Calculated properties

1. BaCuP(11-20) surface (P63/mmc), t_film = 4.1 Å: DFT (LDA) conduction band minimum below the vacuum level 2.27 eV
2. MnFeNi(11-20) surface (P3m1), t_film = 6.1 Å: DFT-PBE (remark: doubtful: it includes the strain energy of another functional's geometry) surface energy 2.87 J/m²
3. zinc blende SiGe(110) surface, H-terminated 7.9 Å slab: DFT-PBEsol (remark: doubtful: it includes the strain energy of another functional's geometry) surface energy referenced to the bulk and molecular H2 0.252 J/m²
4. Tl6Sb5Bi (P-4m2), Pb on the Tl site (PbTl) (site 2 of 3), sublattice concentration 1/12: DFT (r2SCAN) mean density of states in a window of roughly ±0.4 eV centred on EF 0.205 states/eV per atom
5. ThCr2Si2-type Ba122(100) surface, t_film = 7.8 Å: DFT-PBEsol mean distance to the closest neighbouring atom 2.496 angstrom, film thickness t from the outermost nuclear positions 6.168 angstrom, shortest interatomic contact 2.267 angstrom
6. AlGa2Nb3N8 (Pm): DFT-PBE calculated band gap 1.60 eV
7. SnGe2(11-20) surface (P3m1), H-terminated 8.5 Å slab: MACE-MPA-0 (machine-learned potential) surface energy referenced to the bulk and molecular H2 0.328 J/m²
8. TiMoTe4 (C2/m), sheet, 1 layer: rev-vdW-DF2 vacuum work function 5.26 eV
9. Nb3CN2 (C2/m): DFT-PBEsol V/N 10.7 Å³/atom
10. roquesite (copper indium sulfide), (110)-oriented surface, t_film = 3.9 Å: DFT (r2SCAN) mean distance to the closest neighbouring atom 2.308 angstrom, film thickness t from the outermost nuclear positions 2.514 angstrom, shortest interatomic contact 2.205 angstrom
11. Mg3MnTe4 (P-4m2), Cu substituting for Mn, 1 in 4: DFT-PBE net magnetic moment of the simulation cell (spin only) 3.998 μ_B, maximum spin magnetic moment on a single atom 4.155 μ_B
12. Ir2B3(100) surface (C2/m), t_film = 10.5 Å: optB88-vdW mean density of states in a window of roughly ±0.2 eV centred on EF 0.266 states/eV per atom
13. Mo3ReS8 (Pmm2), Cl substituting for S (site 4 of 4), 1 in 16: DFT (LDA) (remark: doubtful) mean density of states in a window of roughly ±0.4 eV centred on EF 0.353 states/eV per atom
14. titanium monosilicide(010) surface (Cmmm), t_film = 16.5 Å: DFT-PBE (remark: doubtful: it includes the strain energy of another functional's geometry) surface energy 1.20 J/m²
15. tetragonal diiron boride: DFT-PBEsol a 5.008 angstrom, length of lattice vector c 4.179 angstrom, ρ_calc 7.761 g/cm3, mean distance to the closest neighbouring atom 2.124 angstrom, shortest interatomic contact 2.090 angstrom; vs expt.: a = 5.11 Å, density 7.43 g/cm³
16. Ti2HfCN2(010) surface (Immm), t_film = 8.8 Å: DFT (r2SCAN) vacuum work function 2.85 eV
17. FeMoPSb (Pm), W on the Mo site (WMo) (site 2 of 2), x_W = 25%: WC mean density of states in a window of roughly ±0.4 eV centred on EF 0.791 states/eV per atom, spin polarization near the Fermi level -14.81 %, net magnetic moment of the simulation cell (spin only) 2.469 μ_B, maximum spin magnetic moment on a single atom 0.962 μ_B
18. La3Co4Sn13 (Pm-3n), neutral Sn-on-Co antisite, 40-atom cell: DFT-PBE mean density of states in a window of roughly ±0.4 eV centred on EF 0.446 states/eV per atom
19. AgTa2Sb3 (P-4m2), Mg substituting for Ag, 1 in 4: DFT-PBE (remark: doubtful: it includes the strain energy of another functional's geometry) substitutional energy -0.43 eV
20. SnTiSe4, nanosheet: DFT-PBE vacuum work function 5.69 eV
21. In4AlN5(110) surface (C2/m), t_film = 6.1 Å: PBE+D3(BJ) (remark: doubtful: it includes the strain energy of another functional's geometry) surface energy 2.05 J/m²
22. CdHgBeZnS4 (Cm): DFT (r2SCAN) V/N 21.0 Å³/atom
23. Si3Ge2Sn (Imm2), (100) surface, 8.0 Å film, hydrogen-capped: hybrid DFT (HSE06) conduction band minimum below the vacuum level 3.24 eV
24. fluorite cadmium fluoride(110) surface (Fm-3m), t_film = 15.2 Å: DFT-PBEsol mean distance to the closest neighbouring atom 2.296 angstrom, film thickness t from the outermost nuclear positions 13.39 angstrom, shortest interatomic contact 2.244 angstrom